γ-CuI (F-43m)
functional: SCAN
remark: without LO-TO splitting
highest optical phonon frequency at Γ: 125 cm^-1
experiment: highest zone-centre phonon 133 cm⁻¹ (single crystal, 80 K, Raman)

Ni2TiAl (Fm-3m)
functional: r2SCAN+D3
magnetic moment per atom: 0.00 Bohr magnetons per atom

alpha-K$_{2}$Hg$_{3}$Sn$_{2}$S$_{8}$
functional: MS2
heat of formation: -0.58 eV atom⁻¹

rock-salt CaS
functional: HSE06+D3
remark: without LO-TO splitting
highest optical phonon frequency at Γ: 249 cm^-1
experiment: highest zone-centre phonon 229 cm⁻¹ (single crystal, infrared reflection)